DFT results

Compound	Symmetry	System	experimental value	Functional	Remark	Result
S<sub>4</sub>Se<sub>6</sub>Ti<sub>2</sub>V<sub>3</sub>	P3m1, No. 156	-	-	HSE	-	net moment 0.21 μB per atom
In3BP3Sb	P3m1	on the lattice of Ga3BP3Sb	-	GGA-PBEsol	-	density of states within about 0.2 eV of the Fermi level 0.201 states/eV per atom
HfS<sub>5</sub>SeZr<sub>2</sub>	P3m1, No. 156	-	-	r²SCAN	doubtful: it includes the strain energy of another functional's geometry	energy of formation -1.78 eV per atom
PtTiZr	P4/nmm, No. 129	-	-	M06-SX	-	computed band gap 0.00 eV
Hg<sub>4</sub>MgSTe<sub>4</sub>	I-4m2, No. 119	(001) in-plane biaxial strain of +1.5%, no out-of-plane cell relaxation	-	HSE	-	computed smallest direct gap 0.448 eV; energy relative to the unstrained cell 4.137 meV/atom; mean in-plane stress, positive in tension 1.295 GPa
3R-MoSe2	R3m	-0.75% uniaxial strain along [11-20]	unstrained MoSe2 (3R, R3m): a = 3.292, c = 19.392 Å; unstrained MoSe2 (P63/mmc): density = 6.9 g/cm³	r2SCAN+D3(BJ)	-	lattice constant c 19.48 Å; density 6.900 g/cm³; mean distance to the nearest neighbour 2.522 Å; shortest distance from Mo to its first shell of neighbours 2.522 Å; longest distance from Mo to its first shell of neighbours 2.529 Å; mean transverse strain 0.168 %
ZnHfF6	Fm-3m	-	-	DD-r2SCANH	-	computed band gap 12.35 eV
Al<sub>3</sub>Mg<sub>2</sub>O<sub>8</sub>Sc	R-3m, No. 166	-	-	GGA-PBEsol	-	static permittivity 9.9
Zn2Cd2Se2TeS	P1	-	-	PET-OMat-S+D3(BJ) (machine-learned potential)	-	volume 25.9 Å³ per atom
ZrSe<sub>3</sub> (zirconium triselenide)	P2<sub>1</sub>/m, No. 11	uniaxial strain ε = +2% along [010]	unstrained ZrSe3 (P21/m): volume = 23.89 Å³/atom (diffraction)	GFN1-xTB (tight binding)	-	volume 22.2 Å³ per atom
SSeSn<sub>2</sub>Te<sub>2</sub>	P3m1, No. 156	(0001) in-plane biaxial strain of +2%, no out-of-plane cell relaxation	-	LDA	-	density of states within about 0.2 eV of the Fermi level 0.322 states/eV per atom
MgTe<sub>4</sub>Y<sub>2</sub>	R-3m, No. 166	-	-	r2SCAN+rVV10+SOC	-	volume 32.1 Å³ per atom